First-principles data

* Mg3Pd4Al2 (No. 164): GGA-PBEsol lowest optical phonon at the zone centre (negative if imaginary) 76.29 cm⁻¹, resistivity from phonons at 300 K (in the basal plane) 7.632 μΩ cm, resistivity from phonons at 300 K (along c) 12.74 μΩ cm, electron-phonon coupling constant λ 0.354, electrons' mean free path at 300 K 13.10 nm
* K2MgCdP2 (P-4m2): r2SCANh calculated band gap 1.91 eV
* BaPt3Ga4 (P4/mmm): GGA-PBEsol volume 19.4 Å³ per atom
* SiO2 (No. 5), biaxially strained by -2.4% in the (010) plane: r2SCAN+rVV10 calculated band gap 6.28 eV [expt.: unstrained SiO2 (amorphous, fused silica): band gap = 9.0 eV (298 K)]
* LaAgOSe (No. 129), uniaxially strained by +1% along [001]: r²SCAN lattice constant a 4.118 Å, lattice constant c 9.515 Å, density 7.032 g/cm³, mean distance to the nearest neighbour 2.585 Å, shortest distance from O to its first shell of neighbours 2.391 Å, longest distance from O to its first shell of neighbours 2.391 Å [expt.: unstrained LaAgOSe (P4/nmm): a = 4.125, c = 9.3 Å]
* AgCuIn2Se4 (I-42m): HSEsol calculated band gap 0.50 eV [expt.: AgCuIn2Se4 (alloy, I-42d): band gap = 1.09 eV (film, 300 K, optical transmission)]
* delafossite CuInO2, +3.6% [11-20]/[1-100] shear strain: PBEsol+D3(BJ) lowest optical phonon at the zone centre (negative if imaginary) 123.5 cm⁻¹
* Ru2W3C2N3 (No. 187): LDA volume 9.9 Å³ per atom
* Ti2SiC (No. 123), uniaxially strained by -0.5% along [100]: MS1 density of states within about 0.2 eV of the Fermi level 0.149 states/eV per atom, energy relative to the unstrained cell 0.289 meV/atom, uniaxial stress, positive in tension -1.255 GPa
* Zn4TaPN6 (Cm): r²SCAN volume 11.5 Å³ per atom
* Ti4IrAu (No. 123): PET-OMat-S (machine-learned potential) lowest optical phonon at the zone centre (negative if imaginary) 66.50 cm⁻¹
* ordered CaTe0.6S0.2Se0.2 (No. 8): HSE06 lowest optical phonon at the zone centre (negative if imaginary) 63.79 cm⁻¹
* YAgCuSi2 (I-4m2): GGA-PBEsol resistivity at 300 K 10.7 μΩ cm
* Li2Ba2ZrSe5 (C2/m): GGA-PBEsol mean electron mass 0.44 electron masses
* WRu2Si (No. 123): SCAN+rVV10 volume 13.3 Å³ per atom
* Ba3Bi2O5Se (P4/mmm): r²SCAN hole mass (harmonic mean over directions) 0.184 m_e
* Fe2CoSi (No. 216), using the Fe2CoGe cell parameters: PET-OMat-S (machine-learned potential) lowest optical phonon at the zone centre (negative if imaginary) 227.4 cm⁻¹
* K3HCl2 (No. 164), uniaxially strained by +1.5% along [11-20]: r²SCAN lattice constant a 4.322 Å, lattice constant c 10.58 Å, density 1.819 g/cm³, mean distance to the nearest neighbour 3.022 Å, shortest distance from Cl to its first shell of neighbours 3.117 Å, longest distance from Cl to its first shell of neighbours 3.126 Å
* SrCaAgP (No. 216): mTASK hole mass (harmonic mean over directions) 0.129 m_e
* Ca4Bi6O13 (No. 38): r²SCAN energy of formation -1.99 eV per atom
* Ga3Al2N4P (No. 160), biaxially strained by -0.5% in the (10-10) plane: HSE06 volume 12.4 Å³ per atom
* ZnMoO4 (No. 14): r2SCAN+D3(BJ) mean electron mass 2.77 electron masses
* ordered Mg0.5Cd0.25Zn0.25Te (No. 38): HSE06 calculated band gap 2.27 eV
* CsKIn2O2 (Cm), +1.2% shear strain between [001] and [010]: HSE06 mean distance to the nearest neighbour 2.431 Å, shortest distance from In to its first shell of neighbours 2.184 Å, longest distance from In to its first shell of neighbours 2.312 Å
* HfTiGe4 (Amm2): GGA-PBEsol density of states within about 0.2 eV of the Fermi level 0.323 states/eV per atom, shear modulus (Hill average) 77.51 GPa, Young's modulus (Hill average) 191.4 GPa, Poisson's ratio (Hill average) 0.234, longitudinal speed of sound in a polycrystal 5.088 km/s, transverse speed of sound in a polycrystal 2.997 km/s
* Ag2MgI4 (No. 111): GGA-PBEsol (remark: without LO-TO splitting) top optical phonon 257 cm⁻¹
* Ga2Se2Te (No. 109), biaxially strained by +4.5% in the (100) plane: GGA-PBEsol (remark: doubtful) mean electronic relative permittivity 6.898, long-wavelength refractive index (mean over directions) 2.626
* MgCdHgS3 (No. 44): r2SCAN0 calculated smallest direct gap 2.918 eV
* Lu4CS2 (No. 65): SevenNet-l3i5 (machine-learned potential) lowest optical phonon at the zone centre (negative if imaginary) 72.66 cm⁻¹
* Rb2BiIO6 (Fm-3m): GGA-PBEsol shear modulus (Hill average) 62.49 GPa, Young's modulus (Hill average) 157.9 GPa, elastic constant C11 221.3 GPa, elastic constant C12 56.38 GPa, elastic constant C44 51.85 GPa, Poisson's ratio (Hill average) 0.264
* Hf2TiCoV4Ge4 (No. 38), pressurized to 15 GPa: GGA-PBEsol lowest optical phonon at the zone centre (negative if imaginary) -63.43 cm⁻¹
* Sr2Ru2NiIrAs4 (C222): PET-OMat-S (machine-learned potential) lowest optical phonon at the zone centre (negative if imaginary) 13.41 cm⁻¹